Computed values

TlMo6Se6S2 (space group R-3) by r²SCAN → calculated band gap 0.00 eV
Gd₂Au (space group Pnma, orthorhombic) by r²SCAN → largest atomic moment 7.20 μB, magnetisation 0.00 T, size of the spin polarisation at Fermi level 0.0 %, lead of parallel spins over the best other order -27 meV per magnetic atom
mawbyite (PbFe₂(AsO₄)₂(OH)₂) by r²SCAN+U → volume 11.6 Å³/atom; vs expt.: volume = 11.50 Å³/atom (diffraction)
PaAl₈ (space group I4/mmm, tetragonal) by r²SCAN → bulk modulus 91 GPa
NaBaAlH₆ (space group F4̄3m, cubic) by G₀W₀@r²SCAN, before the exciton → calculated band gap by G0W0, before the exciton 5.20 eV
Na₂ZnTiO₄ (space group C2, monoclinic) by r²SCAN → energy of formation -2.38 eV/atom
2-manganese tetraphosphide by r²SCAN+rVV10 → energy of formation -0.37 eV/atom
LiMg₃S₂Br₃ (space group P3m1, trigonal), spin-paired calculation by r²SCAN+rVV10 → volume 21.7 Å³/atom
LaFeN2 (space group I-42d) by r²SCAN linear response, Monte Carlo → Néel temperature by linear response 975 K
KLiSiF₆ (space group Cmc2₁, orthorhombic) by r²SCAN → net moment 0.00 μB/atom
cesium lead trichloride (CsPbCl₃) (space group Pnma, orthorhombic) by r²SCAN+rVV10 → energy of formation -1.83 eV/atom
ZrNbAlC (space group P-3m1) by r²SCAN → net moment 0.00 μB/atom
Zr₃Pd₄Bi₄ (space group Cm, monoclinic) by PBE → net moment 0.00 μB/atom
WRe₂B (space group Pnma, orthorhombic), spin-paired calculation by r²SCAN → bulk modulus 373 GPa
TlInI2 (space group Amm2) by r²SCAN+rVV10 → bulk modulus 19 GPa
LiAlF4 (space group I41md) by r²SCAN → shear modulus 51 GPa, Young's modulus 129 GPa